{"compound": "half-Heusler NiTiGe", "method": "PBEsol", "elastic constant C44 [GPa]": 99.92, "Poisson's ratio (Hill average)": 0.262, "longitudinal speed of sound in a polycrystal [km/s]": 6.421, "transverse speed of sound in a polycrystal [km/s]": 3.644, "elastic Debye temperature [K]": 493.9}
{"compound": "SnRu3CaGe", "space_group": "P-6m2, #187", "method": "HSE06", "remark": "doubtful", "elastic constant C44 [GPa]": 84.06, "Poisson's ratio (Hill average)": 0.287, "longitudinal speed of sound in a polycrystal [km/s]": 5.299, "transverse speed of sound in a polycrystal [km/s]": 2.895, "elastic Debye temperature [K]": 362.8}
{"compound": "MgRhPdZn", "space_group": "F-43m", "method": "LDA", "elastic constant C44 [GPa]": 96.48, "Poisson's ratio (Hill average)": 0.307, "longitudinal speed of sound in a polycrystal [km/s]": 5.364, "transverse speed of sound in a polycrystal [km/s]": 2.832, "elastic Debye temperature [K]": 395.3}
{"compound": "Ir3CoTi2", "space_group": "R-3m, #166", "method": "SevenNet-0 (machine-learned potential)", "elastic constant C44 [GPa]": 57.51, "Poisson's ratio (Hill average)": 0.377, "longitudinal speed of sound in a polycrystal [km/s]": 4.860, "transverse speed of sound in a polycrystal [km/s]": 2.163, "elastic Debye temperature [K]": 296.3}
{"compound": "KIBr2", "space_group": "P6_3/mmc, #194", "method": "PBEsol", "elastic constant C44 [GPa]": 0.16}
{"compound": "Cd7Se3Te4", "space_group": "R3m, #160", "method": "Stillinger-Weber (force field)", "elastic constant C44 [GPa]": 21.69, "Poisson's ratio (Hill average)": 0.284, "longitudinal speed of sound in a polycrystal [km/s]": 3.663, "transverse speed of sound in a polycrystal [km/s]": 2.010, "elastic Debye temperature [K]": 212.0}
{"compound": "NaTlSe2", "space_group": "P-6m2", "method": "MACE-MPA-0 (machine-learned potential)", "elastic constant C44 [GPa]": 7.43, "Poisson's ratio (Hill average)": 0.347, "longitudinal speed of sound in a polycrystal [km/s]": 2.465, "transverse speed of sound in a polycrystal [km/s]": 1.194, "elastic Debye temperature [K]": 127.4}
{"compound": "In4Al2AsBi5", "space_group": "P3m1, #156", "method": "PET-MAD-S 1.6 (machine-learned potential)", "elastic constant C44 [GPa]": 18.78, "Poisson's ratio (Hill average)": 0.281, "longitudinal speed of sound in a polycrystal [km/s]": 3.259, "transverse speed of sound in a polycrystal [km/s]": 1.798, "elastic Debye temperature [K]": 183.2}
{"compound": "RhLaSi2", "space_group": "R-3m, #166", "method": "PET-OMAD-S (machine-learned potential)", "elastic constant C44 [GPa]": 68.02, "Poisson's ratio (Hill average)": 0.315, "longitudinal speed of sound in a polycrystal [km/s]": 5.229, "transverse speed of sound in a polycrystal [km/s]": 2.717, "elastic Debye temperature [K]": 341.1}
{"compound": "CoBa3N2O", "space_group": "P4/mmm, #123", "method": "HSE06", "elastic constant C44 [GPa]": 26.52, "largest spin moment on one atom [μB]": 2.308, "Poisson's ratio (Hill average)": 0.241, "longitudinal speed of sound in a polycrystal [km/s]": 4.013, "transverse speed of sound in a polycrystal [km/s]": 2.345, "elastic Debye temperature [K]": 277.4}
{"compound": "CaRh2GeP", "space_group": "I4mm", "method": "PET-OMAD-S (machine-learned potential)", "elastic constant C44 [GPa]": 60.58, "Poisson's ratio (Hill average)": 0.273, "longitudinal speed of sound in a polycrystal [km/s]": 5.379, "transverse speed of sound in a polycrystal [km/s]": 3.004, "elastic Debye temperature [K]": 392.0}
{"compound": "TaNi2Al", "space_group": "Fm-3m", "measured": "Debye temperature = 299 K (calorimetric, low-temperature specific heat)", "method": "PBEsol", "elastic constant C44 [GPa]": 93.82, "Poisson's ratio (Hill average)": 0.368, "longitudinal speed of sound in a polycrystal [km/s]": 5.285, "transverse speed of sound in a polycrystal [km/s]": 2.418, "elastic Debye temperature [K]": 345.4}